SeZn, at 2 GPa
functional: DFT (PBEsol)
cell parameter a: 5.577 Å
ρ_calc: 5.527 g/cm³
average nearest-neighbor distance: 2.415 Å
shortest bond length from Zn to its first coordination sphere: 2.415 Å
largest Zn–ligand distance in the first coordination shell: 2.415 Å
ΔV/V_0: -2.768 %
measured: SeZn (F-43m) at ambient pressure: density 5.27 g/cm³ (Irtran 4); SeZn (cubic, F-43m) at ambient pressure: a = 5.667 Å

lithium niobite (LiNbO₂), biaxial ε_∥ = +0.75%, (0001) plane
functional: DFT (PBEsol)
cell parameter a: 2.913 Å
unit-cell parameter c: 10.36 Å
ρ_calc: 5.750 g/cm³
average nearest-neighbor distance: 2.119 Å
shortest bond length from Nb to its first coordination sphere: 2.131 Å
largest Nb–ligand distance in the first coordination shell: 2.131 Å
measured: unstrained LiNbO2 (hexagonal, P63/mmc): a = 2.906, c = 10.447 Å (X-ray powder diffraction)

Ga₂Li₃ (space group R3̄m, rhombohedral)
functional: DFT (PBEsol)
cell parameter a: 4.306 Å
unit-cell parameter c: 13.68 Å
ρ_calc: 3.634 g/cm³
average nearest-neighbor distance: 2.638 Å
shortest bond length from Li to its first coordination sphere: 2.630 Å
largest Li–ligand distance in the first coordination shell: 3.147 Å
measured: a = 4.367, c = 13.896 Å (Al2Li3 type)

antifluorite K2Se (space group Fm-3m)
functional: DFT (PBEsol)
cell parameter a: 7.584 Å
ρ_calc: 2.393 g/cm³
average nearest-neighbor distance: 3.284 Å
mean nearest-neighbour (NN) distance of selenium for a coordination number of 8: 3.284 Å
measured: a = 7.68 Å (fluorite, X-ray diffraction), density 2.29 g/cm³

Na3As-type Na₃P, biaxial ε_∥ = -1%, (0001) plane
functional: DFT (PBEsol)
cell parameter a: 4.866 Å
unit-cell parameter c: 8.770 Å
ρ_calc: 1.846 g/cm³
average nearest-neighbor distance: 2.852 Å
shortest bond length from Na to its first coordination sphere: 2.809 Å
largest Na–ligand distance in the first coordination shell: 3.180 Å
measured: unstrained Na3P (Na3As type, P63/mmc): a = 4.98, c = 8.797 Å; unstrained Na3P (hexagonal, P63/mmc): density 1.74 g/cm³ (calculated density)

antiperovskite OPbSr₃
functional: DFT (PBEsol)
cell parameter a: 5.125 Å
ρ_calc: 5.996 g/cm³
average nearest-neighbor distance: 2.775 Å
mean nearest-neighbour (NN) distance of lead for a coordination number of 12: 3.624 Å
measured: a = 5.151 Å (cubic antiperovskite)

GaP
functional: DFT (PBEsol)
cell parameter a: 5.437 Å
ρ_calc: 4.160 g/cm³
average nearest-neighbor distance: 2.354 Å
mean nearest-neighbour (NN) distance of gallium for a coordination number of 4: 2.354 Å
measured: a = 5.451 Å (zincblende, 298 K), density 4.13 g/cm³ (theoretical density)

delta-AlHO₂ (space group Pmn2₁, orthorhombic), biaxial ε_∥ = -1.5%, (001) plane
functional: DFT (PBEsol)
cell parameter a: 2.794 Å
b: 4.121 Å
unit-cell parameter c: 4.727 Å
ρ_calc: 3.661 g/cm³
average nearest-neighbor distance: 1.350 Å
shortest bond length from Al to its first coordination sphere: 1.869 Å
measured: AlHO2 (Pmn21): a = 2.83 Å (single crystal, 295 K, single-crystal X-ray diffraction, on the paper's own axes); unstrained AlHO2 (δ, Pmn21): density 3.533 g/cm³